Q: What does DFT-PBEsol give for Gd3AlC (space group Pm-3m) (-3.6% biaxial strain in the (001) plane, other dimensions held)?
A: The magnetization M is 4.23 μ_B/atom.

Task: estimate the SCAN+rVV10 result for BaPdZn2Si (space group I4mm).
Answer: volume per atom 20.2 A^3/atom

Q: What does DFT (r2SCAN) give for cubic LiScNiSi (space group F-43m) (biaxial ε∥ = +1.2%, (001) plane)?
A: The lowest zone-center optical phonon frequency (negative if imaginary) is 201.7 1/cm.

Task: estimate the DFT-PBEsol result for Ca2Si3 (space group C2/m) (remark: without LO-TO splitting).
Answer: ω_max(Γ) 399 1/cm

Task: estimate the DFT-PBEsol result for tetragonal BeCu2SiTe4 (space group I-4).
Answer: bulk modulus 62 GPa

Task: estimate the DFT-PBEsol result for tetragonal BaCoNiSb2 (space group I-4m2).
Answer: calculated bandgap 0.00 eV

Task: estimate the hybrid DFT (HSE06) result for ZrTi2CuCd2 (space group I4/mmm) (on the lattice of ZrTi2CuIn2).
Answer: electronic density of states near the Fermi level (within about 0.4 eV) 0.515 states/eV per atom, spin polarization near the Fermi level 11.41 % and max. atomic spin moment ms 1.429 Bohr magnetons

Task: estimate the DFT-PBEsol result for tetragonal InAl2BN4 (space group P-42m) (+3.6% uniaxial deformation along [001], cell otherwise fixed).
Answer: calculated lowest direct bandgap 1.920 eV

Q: What does hybrid DFT (HSE06) give for tetragonal TiV5Sn2 (space group P-4m2)?
A: The electronic density of states near the Fermi level (within about 0.2 eV) is 0.850 states/eV per atom.

Task: estimate the evGW0@r2SCAN result for CdSiP2 (space group I-42d) (at 0.5 GPa).
Answer: calculated lowest direct bandgap 1.922 eV
Measurements on CdSiP2 (I-42d) at ambient pressure find a smallest direct gap of 2.65 eV (298 K).

Q: What does MACE-MPA-0+D3(BJ) (machine-learned potential) give for rhombohedral GdOF (space group R-3m)?
A: The volume per atom is 13.9 A^3/atom.

Task: estimate the DFT (r2SCAN) result for TiPd5Zn (space group P4/mmm).
Answer: volume per atom 15.5 A^3/atom

Q: What does GFN1-xTB (tight binding) give for trigonal SnW4S3Se7 (space group P3m1)?
A: The volume per atom is 17.7 A^3/atom.

Task: estimate the HLE17 result for tetragonal TaS4 (space group P4/mcc).
Answer: calculated bandgap 0.00 eV

Q: What does HISS give for Mg2SnSiAs4 (space group I-4) (on the lattice of Cd2SnSiAs4)?
A: The calculated lowest direct bandgap is 2.206 eV.

Task: estimate the r2SCAN+D3(BJ) result for trigonal HfZr3Se6Te2 (space group P3m1) (biaxial ε∥ = -0.75%, (0001) plane).
Answer: volume per atom 26.5 A^3/atom

Q: What does DFT (LDA) give for tetragonal PbGe7 (space group P-4m2) (remark: without LO-TO splitting)?
A: The ω_max(Γ) is 275 1/cm.

Task: estimate the DFT-PBEsol result for zeta′-Au5Sn (+1.5% strain applied along the [0001] axis) (remark: without LO-TO splitting).
Answer: ω_max(Γ) 135 1/cm

Q: What does DFT-PBEsol give for MgIrZn2 (space group I4/mmm)?
A: The electronic density of states near the Fermi level (within about 0.2 eV) is 0.351 states/eV per atom, the mean magnitude of the group velocity on the Fermi surface is 6.932 10⁵ m/s, the VRH shear modulus G is 55.64 GPa, the Hill-averaged Young's modulus is 147.1 GPa, the elastic tensor component C11 is 167.4 GPa and the elastic tensor component C12 is 120.6 GPa.

Task: estimate the DFT-PBEsol result for cubic ScNi4Sb (space group F-43m).
Answer: bulk modulus 167 GPa

Q: What does hybrid DFT (HSE06) give for RaMg2SeS2 (space group Immm)?
A: The maximum zone-centre vibrational frequency of the computational cell is 316.7 1/cm and the mixing enthalpy with respect to Immm RaMg2S3 and Immm RaMg2Se3 is -3.756 meV/atom.

Task: estimate the AM05 result for WCo3Al2 (space group P4/mmm).
Answer: electronic density of states near the Fermi level (within about 0.2 eV) 0.471 states/eV per atom

Task: estimate the AM05 result for trigonal TiSi3C4 (space group P3m1) (+2.4% strain applied along the [0001] axis).
Answer: calculated bandgap 0.76 eV

Task: estimate the DFT-PBEsol result for W2TaSi6 (space group Fmmm).
Answer: calculated bandgap 0.00 eV

Task: estimate the RS-DDH result for orthorhombic Cd2Zn3S2Se3 (space group Imm2) (biaxial ε∥ = +0.5%, (001) plane).
Answer: calculated bandgap 2.11 eV

Task: estimate the hybrid DFT (HSE06) result for InSb-I (-1.2% strain applied along the [001] axis).
Answer: calculated lowest direct bandgap 0.262 eV
In the lab, unstrained InSb (zincblende, F-43m) shows a band gap of 0.18 eV (298 K).

Task: estimate the PET-OMat-S (machine-learned potential) result for orthorhombic Ti2VSi3 (space group Amm2) (remark: without LO-TO splitting).
Answer: ω_max(Γ) 391 1/cm

Task: estimate the hybrid DFT (HSE06) result for tetragonal Ga2Se2Te (space group I41md) (+0.5% strain applied along the [001] axis).
Answer: volume per atom 29.6 A^3/atom
Experiment gives unstrained Ga2Se2Te (I41md) a volume of 28.26 Å³/atom (diffraction).

Q: What does DFT (r2SCAN) give for hexagonal HfTa2V3N6 (space group P-6m2)?
A: The average distance from each atom to its closest neighbor is 2.129 Å, the unit cell dimension a is 2.901 Å, the c is 16.07 Å and the mean bond length between the V site and its 6 nearest neighbours is 2.101 Å.

Task: estimate the PET-MAD-S 1.6 (machine-learned potential) result for monoclinic Cd6S5Se (space group C2/m).
Answer: volume per atom 20.6 A^3/atom

Q: What does PBEsol+DMFT give for TiHfAu (space group P-3m1) (on the lattice of TiNbAu)?
A: The calculated bandgap is 0.00 eV.

Q: What does AM05 give for trigonal NiO (space group P3m1)?
A: The electronic density of states near the Fermi level (within about 0.2 eV) is 0.922 states/eV per atom, the spin polarization near the Fermi level is -47.55 % and the max. atomic spin moment ms is 1.389 Bohr magnetons.
In the lab, NiO (Fm-3m) shows an ordered moment of 1.77 μB (for Ni).